With r²SCAN, we obtain for rhombohedral Pb$_3$HgRu$_4$O$_{14}$ (lead mercury ruthenium oxide) [R-3m] a ρ of 8.78 g/cc, an energy relative to the most stable decomposition products of -2 meV/atom, a cohesive energy per atom of 4.49 eV/atom and a density of states at the Fermi energy of 0.29 per eV per atom.

In experiments on Ca3WO6 (P21/c), the volume is 12.91 Å³/atom (diffraction). Calculations on rhombohedral tricalcium tungstate (Ca$_3$WO$_6$) [R-3] with r²SCAN+rVV10 yield a volume of 13.7 Å³ per atom.

Calculations on Ba2InTaO6 [Fm-3m] (ion: H, by: interstitial, directions: 3) with a search for hops corrected in HSE06 (with a learned potential, which alone relaxed some or all structures) yield a HSE06 hydrogen interstitial migration energy for three-dimensional diffusion of 0.44 eV.

Calculations on a neutral vacant Ni site in cubic Ni$_{17}$Al$_{12}$Si$_{20}$ (nickel aluminum silicide) [I-43m] (Ni-rich) with r²SCAN yield a ΔE$_f$ of 0.26 eV.

Calculations on orthorhombic YUO$_4$ (yttrium uranium oxide) [Fddd] with HSE yield a calculated bandgap of 3.00 eV.

Calculations on monoclinic Ba$_4$MnCu$_4$Al intermetallic [P2/m] with r²SCAN+rVV10 yield a net spin moment of 0.00 μB per atom.

Calculations on monoclinic Li1 O6 W1 Y1 Yb1 [P2$_1$] with r²SCAN yield a ΔH$_f$ of -3.04 eV/atom.

With r²SCAN+rVV10, we obtain for Y2Th4SnSe12 [P-1] a ρ of 7.38 g/cc, an energy relative to the most stable decomposition products of 59 meV/atom and a cohesive energy per atom of 5.54 eV/atom.